Computed values

* α-trigermanium tetranitride, (0001) biaxial strain, ε = +1%: GLLB-SC calculated minimum direct band gap 3.786 eV
* tungsten(IV) telluride (WTe2), atomically thin sheet: PBE calculated minimum direct band gap 0.946 eV
* Zn6WTeN8 (Pm), +2.4% uniaxial strain along [001]: HSE06@PBE calculated minimum direct band gap 2.588 eV
* CuGaSSe (#9), (001) biaxial strain, ε = +1.5%: HSE06+D3(BJ)-ATM calculated minimum direct band gap 1.467 eV; vs observed: unstrained CuGaSSe (I-42d): optical gap = 1.92 eV (absorption)
* ordered Si2.5Ge0.5N4 (#9): r2SCAN calculated minimum direct band gap 4.915 eV
* lithium zinc phosphide (LiZnP) (#216), uniaxially strained by +2.25% along [110]: SCAN calculated minimum direct band gap 1.972 eV
* cubic cadmium monosulfide (#216): GW (G₀W₀@PBE) calculated minimum direct band gap 1.928 eV; vs observed: band gap = 2.42 eV (sphalerite, 298 K)
* beryllium selenide (BeSe) (#216), at the lattice parameters of BeS: r²SCAN+D4 calculated minimum direct band gap 5.470 eV; vs observed: unstrained BeSe (zincblende, F-43m): smallest direct gap = 5.5 eV (direct gap at zone centre)
* TlAlZr2O6 (Amm2): PBEsol calculated minimum direct band gap 3.100 eV
* Rb2Ni3S4 (Fmmm), -0.75% uniaxial strain along [010]: HSE06 calculated minimum direct band gap 2.659 eV
* Mg2Zn2STe3 (Pm), -0.8% biaxial strain in the (001) plane: HSE06@PBE calculated minimum direct band gap 1.361 eV
* wurtzite magnesium telluride, 4 GPa: rSCAN calculated minimum direct band gap 3.526 eV; vs observed: MgTe (β, wurtzite, P63mc) at ambient pressure: band gap = 3.49 eV (direct)
* GaAl2AsSb2 (#44): TPSS calculated minimum direct band gap 0.722 eV
* ordered In0.75Ga0.25N (#8), (001) biaxial strain, ε = +1.2%: HSE06 calculated minimum direct band gap 0.827 eV
* diantimony trisulfide (Sb2S3) (#166), (0001) biaxial strain, ε = +1.5%: r²SCAN+D4 calculated minimum direct band gap 0.539 eV; vs observed: unstrained Sb2S3 (Pnma): smallest direct gap = 1.72 eV (single crystal, optical absorption)
* ScSbSeTe2 (#11), (001) biaxial strain, ε = -4.5%: HSE06 calculated minimum direct band gap 1.378 eV
* KAgBr2 (#164): PBEsol calculated minimum direct band gap 2.222 eV
* 2H-plumbous iodide (#164): PBE0 calculated minimum direct band gap 3.503 eV; vs observed: band gap = 2.3 eV
* LuZn3PAs2 (P-6m2), +0.5% uniaxial strain along [0001]: r²SCAN+D4 calculated minimum direct band gap 1.305 eV
* Y2CdSe4 (#156), 1.5 GPa: GLLB-SC calculated minimum direct band gap 1.613 eV
* wurtzite GaP (P63mc), -1% uniaxial strain along [11-20]: HSE06@PBE calculated minimum direct band gap 2.178 eV; vs observed: GaP (P63mc): band gap = 2.19 eV (nanostructure, film, 10 K, photoluminescence excitation)
* ordered GaSe0.5S0.5, atomically thin sheet, in-plane εxx = εyy = +4%: HSE06@PBE calculated minimum direct band gap 2.085 eV
* tungsten triselenide (WSe3) (#130): PBE0 calculated minimum direct band gap 1.444 eV
* ordered Cd0.5Zn0.5SnO2 (#99): PBE0@PBE calculated minimum direct band gap 2.436 eV
* Ge2SiN4 (#74), [001], [100] shear strain component = +1.8%: PBE calculated minimum direct band gap 2.431 eV
* Na2La2SbCl5 (I4/mmm): PBE+D3(BJ) (remark: doubtful: the gap is so narrow that the bands may be crossed or inverted) calculated minimum direct band gap 0.048 eV
* GeSi2O6 (C2): HSE06@PBE calculated minimum direct band gap 6.853 eV
* ScGaN2 (P3m1), +3% biaxial strain in the (11-20) plane: SCAN calculated minimum direct band gap 2.401 eV
* Ga2TeSe (P63mc), -3% biaxial strain in the (0001) plane: PBEsol+D3(BJ) calculated minimum direct band gap 0.831 eV; vs observed: GaTe0.5Se0.5 (alloy, monoclinic, C2/m): band gap = 1.8 eV (nanostructure, photoluminescence)
* GeSi2 (#74): PBE0@PBE calculated minimum direct band gap 2.178 eV
* Cs2Ni3P2I2 (Fmm2), at 1 GPa: WC calculated minimum direct band gap 1.278 eV
* Ag2PbAsI (P3m1), -0.75% biaxial strain in the (0001) plane: AM05 calculated minimum direct band gap 0.632 eV